DFT results

PBE gives cubic barium titanate a volume per atom of 13.2 Å^3/atom. Experimentally, it has a volume of 12.86 Å³/atom (diffraction).
PBEsol predicts that PbBiSbO3S3 in P1 (remark: doubtful: the gap is so narrow that the bands may be inverted) has a harmonic average of the effective mass of holes over crystal directions of 0.949 mₑ.
PBE predicts that FeB-type titanium monosilicide (100) in Pnma (6.5 Å thick) has an E<sub>vac</sub> − E<sub>F</sub> of 2.95 eV.
LDA gives SnSiO<sub>4</sub> in Cmmm (+1.5% (010) epitaxial strain, {110} in tetragonal indexing) a calculated width of the largest electronic gap close to E<sub>F</sub> of 1.503 eV and a calculated electronic gap between occupied and empty levels of 1.503 eV.
PET-OMat-S (machine-learned potential) gives ZrLu (010) in Cm (8.2 Å thick) a γ<sub>surf</sub> of 1.23 J/m^2.
PBE predicts that Ga substituting for Ni in ZnNi3O4 in R-3m (1 in 12) (remark: doubtful: it includes the strain energy of another functional's geometry) has a substitution energy E<sub>sub</sub> of -1.14 eV.
BLYP predicts that a neutral nitrogen vacancy defect (Vac<sub>N</sub>) (site 1 of 4) in SnMg<sub>2</sub>SiN<sub>4</sub> in Pc (32-site supercell, all Δμ = 0 relative to the elemental phases) (remark: doubtful: it includes the strain energy of another functional's geometry) has a ΔE<sub>f</sub> of 4.69 eV.
PBE predicts that PtWTa<sub>2</sub>Ge<sub>4</sub> in Pm has a volume per atom of 16.5 Å^3/atom.
PBEsol predicts that the (110) surface of Li2GaPTe in P4/mmm (5.0 Å film) has an E<sub>vac</sub> − E<sub>F</sub> of 5.00 eV.
r2SCAN predicts that a neutral carbon vacancy defect (Vac<sub>C</sub>) (next to 2 Nb and 4 Ta) in Nb<sub>2</sub>TaC<sub>3</sub> in I4/mmm (30-atom simulation cell) has a DOS within ~0.4 eV of E<sub>F</sub> of 0.361 states/eV per atom.
r2SCAN predicts that tetragonal germanium dioxide (101) (9.7 Å thick) has a calculated band gap E<sub>g</sub> of 2.33 eV. Experiment gives bulk GeO2 (rutile, P42/mnm) a band gap of 4.68 eV (10 K, optical absorption).
PBEsol gives Pb<sub>2</sub>CdHg<sub>2</sub>Ni (11-20) in R-3m (9.3 Å thick) a DOS within ~0.2 eV of E<sub>F</sub> of 0.529 states/eV per atom.